tetragonal ordered Sr$_{0.5}$Ca$_{0.5}$TiO$_{3}$ in I$\bar{4}$2m, tetragonal by PBEsol+U (remark: doubtful) → electron effective mass 0.88 m₀
high quartz (silicon(IV) oxide), under biaxial strain of -1% in the (10$\bar{1}$0) plane by BKS (force field) → mean atomic volume 13.7 Å³/atom [measured: unstrained SiO2 (P6222): volume 13.23 Å³/atom (diffraction)]
AlGa3N4 in P3m1 by PBEsol → cell parameter a 3.165 Å, unit-cell parameter c 10.28 Å, ρ$_{calc}$ 5.440 g/cc, mean nearest-neighbor separation 1.925 Å, shortest bond length from Ga to its first coordination sphere 1.937 Å, maximum first-shell bond length around gallium 1.959 Å
monoclinic HgSiSe$_{3}$ in Cm, monoclinic, at 1.5 GPa by rVV10 → ρ$_{calc}$ 6.152 g/cc, mean nearest-neighbor separation 2.428 Å, Hg-site bond distance averaged over the first neighbor shell 2.903 Å
tetragonal ordered BaHg$_{0.5}$Mg$_{0.5}$O$_{2}$ in P4/mmm, tetragonal by PET-OMat-S (machine-learned potential) → stiffness matrix element C44 8.41 GPa
cubic MgLa$_{4}$Co in F$\bar{4}$3m, cubic by PBE → cell parameter a 14.21 Å [measured: a = 14.284 Å (X-ray diffraction)]
Na4AsBr in No. 139, (001) in-plane biaxial strain of -1% by PET-OMAD-S (machine-learned potential) → softest optical mode frequency at q = 0 (negative if unstable) 31.91 1/cm
orthorhombic Ni$_{3}$Ag$_{3}$Sn$_{2}$ in Pmm2, orthorhombic, under biaxial strain of -1% in the (010) plane by PBEsol → DOS within ~0.2 eV of E$_{F}$ 0.591 states/eV per atom, strain energy 1.448 meV atom⁻¹, average in-plane stress (σ$_{xx}$ + σ$_{yy}$)/2 (tensile > 0) -1.492 GPa
trigonal ordered SnSTe$_{0.5}$Se$_{0.5}$ in P3m1, trigonal by LDA → DOS within ~0.4 eV of E$_{F}$ 0.279 states/eV per atom
tetragonal lithium tetrathiophosphate in I$\bar{4}$2m, tetragonal by GW (G₀W₀@PBEsol) → theoretical E$_{g}$ 4.57 eV
rhombohedral ordered CdS$_{0.6}$Se$_{0.4}$ in R3m, rhombohedral by PET-MAD-S 1.6 (machine-learned potential) → mean atomic volume 26.7 Å³/atom
orthorhombic TaWMo in Fmm2, orthorhombic by LDA → theoretical E$_{g}$ 0.00 eV
rhombohedral ordered ScIn$_{0.5}$Ga$_{0.5}$Se$_{3}$ in R3, rhombohedral, under biaxial strain of +3% in the (0001) plane by r2SCAN → cell parameter a 6.971 Å, unit-cell parameter c 17.79 Å, ρ$_{calc}$ 4.978 g/cc, mean nearest-neighbor separation 2.647 Å, shortest bond length from In to its first coordination sphere 2.695 Å, maximum first-shell bond length around indium 2.948 Å
trigonal NbReS$_{2}$Se$_{2}$ in P3m1, trigonal by PBE → magnetic moment 0.05 μB per atom
tetragonal MnFe in P4/mmm, tetragonal, under uniaxial strain of +0.8% in the [001] direction by MEAM (force field) → mean atomic volume 12.1 Å³/atom
trigonal WVN$_{2}$ in P3m1, trigonal, under +5.4% shear between [1$\bar{1}$00] and [11$\bar{2}$0] by LDA → DOS within ~0.2 eV of E$_{F}$ 0.808 states/eV per atom, strain energy 8.268 meV atom⁻¹, shear stress τ 4.282 GPa
Sr2ZrTiO6 in P4/mmm by PBE → ΔH$_{f}$ -3.20 eV per atom
rock-salt stannous selenide in Fm$\bar{3}$m, cubic, under biaxial strain of -2.4% in the (110) plane by LDA → mean atomic volume 24.7 Å³/atom [measured: unstrained SnSe (Fm-3m): volume 27.27 Å³/atom (diffraction)]
monoclinic Pd$_{2}$GeBi in Cm, monoclinic, +1% uniaxial deformation along [100], cell otherwise fixed by PW91 → theoretical E$_{g}$ 0.00 eV
tetragonal perovskite strontium tin oxide, under uniaxial strain of +2.25% in the [001] direction by rigid-ion Morse (force field) → mean atomic volume 13.5 Å³/atom [measured: unstrained SrSnO3 (Pnma): volume 13.13 Å³/atom (diffraction)]
TaMoS4 in P-6m2, -1.5% biaxial strain in the (0001) plane by PBE+D3(BJ) → theoretical E$_{g}$ 0.00 eV
monoclinic Cd$_{2}$Si$_{2}$P$_{3}$I$_{3}$ in Cm, monoclinic, at 4 GPa by PBE+D2 → theoretical E$_{g}$ 0.00 eV
cubic monostrontium ruthenate in Pm$\bar{3}$m, cubic, at 5 GPa by PBE (remark: doubtful) → magnetic moment 0.28 μB per atom [measured: SrRuO3 (orthorhombic perovskite, Pnma) at ambient pressure: saturation moment per atom 0.28 μB]
YbSnWO6 in P4mm, at 9 GPa by r2SCAN (remark: doubtful) → DOS within ~0.2 eV of E$_{F}$ 0.654 states/eV per atom